Simulation summary

hexagonal LiLaTl (P-6m2); DFT (r2SCAN); maximum local magnetic moment 0.12 μ_B; μ_0M 0.03 T; Fermi-level spin polarization magnitude 33 %; E(lowest non-FM order) − E(FM) 9 meV per magnetic atom
monoclinic CuGa3(NO2)4(NO3)16 (C2); r2SCAN+rVV10 (remark: the magnetic order is undecided); maximum local magnetic moment 0.92 μ_B; μ_0M 0.02 T; E(lowest non-FM order) − E(FM) 0.0 meV per magnetic atom
MgZr2Cu (P4/mmm); DFT (r2SCAN); maximum local magnetic moment 0.50 μ_B; μ_0M 0.00 T; Fermi-level spin polarization magnitude 0.00 %; E(lowest non-FM order) − E(FM) -11 meV per magnetic atom
orthorhombic LuMn6Al6 (Imm2); DFT (r2SCAN); maximum local magnetic moment 3.08 μ_B; μ_0M 0.00 T; Fermi-level spin polarization magnitude 0.00 %; E(lowest non-FM order) − E(FM) -160 meV per magnetic atom
hexagonal SnMo31S64 (P-6m2); r2SCAN+rVV10; maximum local magnetic moment 0.29 μ_B; μ_0M 0.00 T; E(lowest non-FM order) − E(FM) -19 meV per magnetic atom
trigonal Fe2Co3Si (P-3m1); DFT (r2SCAN); maximum local magnetic moment 3.11 μ_B; μ_0M 1.89 T; Fermi-level spin polarization magnitude 34 %; E(lowest non-FM order) − E(FM) 108 meV per magnetic atom
Ruddlesden–Popper Sr3Rh2O7; DFT (r2SCAN) (remark: the magnetic order is undecided); maximum local magnetic moment 0.52 μ_B; μ_0M 0.15 T; Fermi-level spin polarization magnitude 100 %; E(lowest non-FM order) − E(FM) 0.0 meV per magnetic atom
monoclinic Ba7VO2(O2)7 (Cm); PBE0 (remark: the magnetic order is undecided); maximum local magnetic moment 0.69 μ_B; μ_0M 0.03 T; E(lowest non-FM order) − E(FM) 0.0 meV per magnetic atom
tetragonal PuInBi2 (P4/mmm); DFT (r2SCAN); maximum local magnetic moment 5.36 μ_B; μ_0M 0.00 T; Fermi-level spin polarization magnitude 0.00 %; E(lowest non-FM order) − E(FM) -79 meV per magnetic atom
rhombohedral CaNi4O8 (R-3m); r2SCAN+U+rVV10; maximum local magnetic moment 1.68 μ_B; μ_0M 0.00 T; E(lowest non-FM order) − E(FM) -3 meV per magnetic atom
triclinic HoY3Fe4Ge8O28 (P1); r2SCAN+U (remark: 4f moments left out); maximum local magnetic moment 4.01 μ_B; μ_0M 0.00 T; E(lowest non-FM order) − E(FM) -18 meV per magnetic atom
pyrochlore Y2Mn2O7; DFT (r2SCAN); maximum local magnetic moment 2.58 μ_B; μ_0M 0.58 T; E(lowest non-FM order) − E(FM) 1 meV per magnetic atom [expt.: saturation moment per atom = 0.4818 μB (powder, 5 K, magnetization versus field)]